Q: What does BEEF-vdW give for DyVO4 (space group I41/amd)?
A: The formation enthalpy is -3.07 eV/atom.

Q: What does r2SCAN+D4 give for zinc-blende HgSe (space group F-43m)?
A: The second-order elastic constant C33 is 60.9 GPa, the second-order elastic constant C44 is 20.8 GPa and the second-order elastic constant C66 is 20.8 GPa.
In the lab, it shows a C44 of 22.7 GPa (ultrasonic wave velocities).

Task: estimate the DFT-PBEsol result for Sr2CuO2Br2 (space group I4/mmm, no. 139).
Answer: net magnetic moment μ 0.00 μB per atom

Q: What does B3LYP give for MgAl2O4 spinel (space group Fd-3m) (on the r2SCAN structure)?
A: The computed smallest valence-to-conduction band separation at the same k-point is 7.68 eV.

Task: estimate the B3LYP result for tetragonal SrC2 (space group I4/mmm).
Answer: computed Eg 3.61 eV

Q: What does DFT-PBEsol give for Yb2Ni12P7 (space group P-6, no. 174)?
A: The net magnetic moment μ is 0.00 μB per atom.

Task: estimate the r2SCANh result for Eu2ZnGe2OS6 (space group P-42_1m, no. 113).
Answer: net magnetic moment μ 1.17 μB per atom

Q: What does RPBE give for B4C (boron carbide) (space group Cm, no. 8)?
A: The ε(0) is 8.2.
Experiment gives B4C (rhombohedral, R-3m) a static permittivity of 10.

Q: What does PBE+D3 give for LiBaB9O15 (space group R-3c)?
A: The formation enthalpy is -2.55 eV/atom.

Task: estimate the DFT (r2SCAN) result for fluorite cadmium fluoride (on the r2SCAN+rVV10 structure) (remark: of the electrons alone, at long wavelengths).
Answer: RI 1.63 and optical birefringence 0.000
Measurements on it find a refractive index of 1.56 (at 589 nm, 298 K).

Task: estimate the PBE0 result for fayalite (iron orthosilicate).
Answer: polycrystalline shear modulus G 45.3 GPa, polycrystalline Young's modulus E 123 GPa, isotropic Poisson's ratio 0.351, second-order elastic constant C11 172 GPa, second-order elastic constant C12 96.0 GPa and second-order elastic constant C13 92.5 GPa
As measured, Fe2SiO4 (Pnma) has a shear modulus of 50.8 GPa (fayalite, single crystal, 300 K, Hashin-Shtrikman average of single-crystal moduli, resonance), a Young's modulus of 141 GPa (296 K, from the bulk modulus and Poisson's ratio measured by Chung) and a Poisson's ratio of 0.332 (295 K, Voigt-Reuss-Hill average of measured elastic constants).

Task: estimate the HSEsol result for SrZrO3 (space group Pnma).
Answer: formation enthalpy -3.51 eV/atom
Experiment gives it a formation enthalpy of -1767.3 kJ/mol (298 K).

Q: What does MS2 give for V6O13 (hexavanadium tridecaoxide) (space group C2/m, no. 12)?
A: The net magnetic moment μ is 0.21 μB per atom.

Q: What does B3LYP give for A15 trimolybdenum silicide?
A: The polycrystalline shear modulus G is 126 GPa, the polycrystalline Young's modulus E is 324 GPa, the isotropic Poisson's ratio is 0.286, the second-order elastic constant C11 is 466 GPa, the second-order elastic constant C12 is 146 GPa and the second-order elastic constant C13 is 146 GPa.
Experiment gives it a Young's modulus of 294.2 GPa (293 K) and a C11 of 505 GPa (single crystal, nanoindentation).

Task: estimate the r2SCANh result for Fe2BP3O12 (space group P6_3/m, no. 176).
Answer: V/N 11.5 Å³/atom
As measured, Fe2BP3O12 (P63/m) has a volume of 11.49 Å³/atom (293 K, diffraction).

Task: estimate the HSEsol result for LiF (lithium fluoride).
Answer: polycrystalline shear modulus G 57.3 GPa, polycrystalline Young's modulus E 138 GPa, isotropic Poisson's ratio 0.206, second-order elastic constant C11 138 GPa, second-order elastic constant C12 48.7 GPa and second-order elastic constant C13 48.7 GPa
In experiments on LiF (Fm-3m), the shear modulus is 48.5 GPa, the Young's modulus is 118.64 GPa (NaCl structure, polycrystal, 298 K, Voigt-Reuss-Hill average of single-crystal constants, from single-crystal elastic constants), the Poisson's ratio is 0.225, the C11 is 112 GPa (cubic, single crystal, 298 K) and the C12 is 46 GPa (293 K).

Q: What does LAK give for Zn2P2S6 (zinc phosphorus trisulfide) (space group C2/m, no. 12)?
A: The computed Eg is 2.73 eV.
Experimentally, it has a band gap of 3.5 eV.

Task: estimate the rVV10 result for bismoclite (bismuth oxychloride) (remark: without LO-TO splitting).
Answer: ω_max(Γ) 449 1/cm

Q: What does r2SCAN+D3 give for Si2ON2 (space group Cmc21)?
A: The bulk modulus K is 127 GPa.

Task: estimate the BEEF-vdW result for sperrylite (platinum diarsenide).
Answer: second-order elastic constant C33 262 GPa, second-order elastic constant C44 61.4 GPa and second-order elastic constant C66 61.4 GPa

Q: What does vdW-DF2 give for geikielite (MgTiO3) (space group R-3) (remark: without LO-TO splitting)?
A: The ω_max(Γ) is 677 1/cm.
In the lab, MgTiO3 (R-3) shows a highest zone-centre phonon of 714 cm⁻¹ (powder, 293 K, Raman spectroscopy).

Q: What does HSE06+D3 give for spinel ZnGa2O4 (space group Fd-3m) (remark: of the electrons alone, at long wavelengths)?
A: The RI is 1.90 and the optical birefringence is 0.000.
In experiments on it, the refractive index is 1.936 (spinel, single crystal, at 800 nm, ellipsometry).

Task: estimate the DFT-PBE result for chalcopyrite silver indium telluride.
Answer: formation enthalpy -0.29 eV/atom
Experiment gives it a formation enthalpy of -123 kJ/mol.

Task: estimate the DFT-PBEsol result for Cu2SnS3 (dicopper tin trisulfide) (space group Cc, no. 9).
Answer: a-axis lattice constant 6.595 Å, b 11.418 Å, unit-cell edge length c 6.618 Å and unit cell parameter beta 109.66 degrees
When Cu2SnS3 (Cc) is measured, a = 6.653, b = 11.537, c = 6.665 Å (single crystal, single-crystal X-ray diffraction, on the paper's own axes).